DFT results

rVV10 gives WTi2S2Se4 in Cm a heat of formation of -0.89 eV atom⁻¹.
GAM predicts that monoclinic SiTe2F5 in #12 (remark: doubtful: it includes the strain energy of another functional's geometry) has a heat of formation of -2.22 eV atom⁻¹.
r2SCAN+SOC gives cubic Sc5AgS8 in #216 a heat of formation of -1.98 eV atom⁻¹.
HSE06 hybrid DFT predicts that tetragonal CaNb2Pt2 in #139 has a heat of formation of -0.43 eV atom⁻¹.
optB86b-vdW gives D019 MoCo3 (remark: doubtful: it includes the strain energy of another functional's geometry) a heat of formation of -0.10 eV atom⁻¹. As measured, MoCo3 (P63/mmc) has a formation enthalpy of -21.2 kJ/mol, or -0.05493 eV/atom (298 K, solid-electrolyte emf data).
vdW-DF-cx gives rhombohedral Cs3AuC4N4 in #161 a heat of formation of -0.29 eV atom⁻¹.
vdW-DF3-opt2 gives orthorhombic YSc4AlN6 in #47 a heat of formation of -1.92 eV atom⁻¹.
HSE06 hybrid DFT gives Ta3In in P4/mmm (remark: doubtful: it includes the strain energy of another functional's geometry) a heat of formation of -0.03 eV atom⁻¹.
optB88-vdW gives trigonal Cu3O in #162 a heat of formation of -0.33 eV atom⁻¹.
r2SCAN meta-GGA predicts that monoclinic PbGe2Cl6 in #12 has a heat of formation of -1.03 eV atom⁻¹.
HSE06 hybrid DFT gives CGeSi4 in Imm2 (remark: doubtful: it includes the strain energy of another functional's geometry) a heat of formation of 0.28 eV atom⁻¹.
r2SCAN meta-GGA predicts that SrHgF4 in P4/mmm (1 + 1 superlattice) has a heat of formation of -2.93 eV atom⁻¹.
MACE-MPA-0 (machine-learned potential) predicts that trigonal CdZrSeO6 in #149 has a heat of formation of -1.69 eV atom⁻¹.
HSE06 hybrid DFT predicts that cubic CuIn2 in #225 (remark: doubtful: it includes the strain energy of another functional's geometry) has a heat of formation of -0.05 eV atom⁻¹.
BEEF-vdW gives BaAu2SnS2Se2 in C2 a heat of formation of -0.78 eV atom⁻¹.
SCAN+rVV10 predicts that rhombohedral ordered Sr0.5Ca0.5CO3 in #148 has a heat of formation of -2.52 eV atom⁻¹.
rev-vdW-DF2 gives trigonal Ta3MoGe2C2 in #156 (remark: doubtful: it includes the strain energy of another functional's geometry) a heat of formation of -0.44 eV atom⁻¹.
HSE06 hybrid DFT predicts that tetragonal VCoAs in #129 has a heat of formation of -0.14 eV atom⁻¹.
DFT (PBEsol) predicts that V5Pt in Cmmm has a heat of formation of -0.29 eV atom⁻¹.
PET-MAD-S 1.6 (machine-learned potential) predicts that cubic ordered Mg0.875Zn0.125 in #225 has a heat of formation of 0.01 eV atom⁻¹.
DFT-LDA predicts that orthorhombic Ti3CN2 in #71 (remark: doubtful: it includes the strain energy of another functional's geometry) has a heat of formation of -1.79 eV atom⁻¹.
vdW-DF-cx predicts that tetragonal BaMnSi in #129 (remark: doubtful: it includes the strain energy of another functional's geometry) has a heat of formation of -0.20 eV atom⁻¹.
DFT-LDA gives rhombohedral RbMoF6 in #148 (remark: doubtful: it includes the strain energy of another functional's geometry) a heat of formation of -2.86 eV atom⁻¹. Experiment gives it a formation enthalpy of -2099 kJ/mol (298 K, alkaline hypochlorite hydrolysis calorimetry).
PET-OMat-S (machine-learned potential) gives triclinic WPt in #2 a heat of formation of -0.17 eV atom⁻¹.